Q: What does vdW-DF3-opt2 give for CoCuInSb (Pmn21)?
A: The atomic volume is 17 Å³ per atom.

Q: What does DFT-r2SCAN give for Cs4K4Te3Se (I4mm)?
A: The atomic volume is 46 Å³ per atom.

Task: estimate the DFT-PBEsol result for Sc3GaO (Pmmm).
Answer: atomic volume 16 Å³ per atom

Q: What does rVV10 give for VHf2Se4S2 (C2/m)?
A: The atomic volume is 23 Å³ per atom.

Q: What does r²SCAN+rVV10 give for beta-HCoO2?
A: The atomic volume is 8 Å³ per atom.
Measurements on HCoO2 (P63/mmc) find a volume of 7.77 Å³/atom (diffraction).

Task: estimate the MACE-MPA-0 (machine-learned potential) result for BaSrCa2Au4In4 (C2/m).
Answer: atomic volume 27 Å³ per atom

Q: What does HSE06+D3 give for GeAsSe (C2/m)?
A: The atomic volume is 25 Å³ per atom.
In the lab, GeAsSe (Pnna) shows a volume of 24.94 Å³/atom (diffraction).

Q: What does PET-OMat-S+D3(BJ) (machine-learned potential) give for Mg4Zn4TeSe7 (Pm)?
A: The atomic volume is 25 Å³ per atom.

Task: estimate the DFT-PBEsol result for Ru4Al5Ge (Cmmm).
Answer: atomic volume 14 Å³ per atom

Task: estimate the DFT-r2SCAN result for ZrRhIn (Amm2).
Answer: atomic volume 19 Å³ per atom

Task: estimate the MACE-MPA-0 (machine-learned potential) result for Mn2FeIr (Fm-3m).
Answer: atomic volume 13 Å³ per atom

Task: estimate the PET-OMat-S (machine-learned potential) result for TbPtSb (F-43m).
Answer: atomic volume 24 Å³ per atom

Task: estimate the PET-OMAD-S (machine-learned potential) result for Hf4TiN5 (I4/m).
Answer: atomic volume 11 Å³ per atom

Task: estimate the DFT-PBEsol result for orthorhombic SmVO3.
Answer: atomic volume 11 Å³ per atom
In experiments on SmVO3 (Pm-3m), the volume is 11.77 Å³/atom (diffraction).

Q: What does PET-OMAD-S (machine-learned potential) give for InGa2As2Sb (P1)?
A: The atomic volume is 26 Å³ per atom.

Q: What does DFT-PBEsol give for PbMgAsO4Cl (C2/c)?
A: The atomic volume is 16 Å³ per atom.

Q: What does DFT-r2SCAN give for MgTaIrZn (F-43m)?
A: The atomic volume is 16 Å³ per atom.

Q: What does DFT-r2SCAN give for BaAl2O4 (P21/m)?
A: The atomic volume is 12 Å³ per atom.
Measurements on BaAl2O4 (P6322) find a volume of 14.88 Å³/atom (diffraction).

Q: What does DFT-r2SCAN give for BaCuAgO2 (C2/c)?
A: The atomic volume is 17 Å³ per atom.

Q: What does PET-OMAD-S (machine-learned potential) give for Ba2SH2 (P-3m1)?
A: The atomic volume is 25 Å³ per atom.

Task: estimate the DFT-PBEsol result for TiMoSi4 (C2/m).
Answer: atomic volume 14 Å³ per atom

Q: What does DFT-r2SCAN give for Pd5Zn (P-62m)?
A: The atomic volume is 15 Å³ per atom.

Q: What does HSE06+D3 give for Hf2Zr3S7Se3 (Cm)?
A: The atomic volume is 24 Å³ per atom.

Task: estimate the DFT-r2SCAN result for Mg3Gd (Fm-3m) (remark: not the ground state).
Answer: atomic volume 25 Å³ per atom
Measurements on it find a volume of 24.41 Å³/atom (diffraction).